Computed values

cubic PbZrO₃ in No. 221
functional: PBE
mean atomic volume: 14.6 Å³/atom
measured: PbZrO3 (Pbam): volume = 14.25 Å³/atom (300 K, diffraction)

Sn4GeSi3 in Pm, -1% uniaxial strain along [010]
functional: PET-OMAD-S (machine-learned potential)
mean atomic volume: 27.0 Å³/atom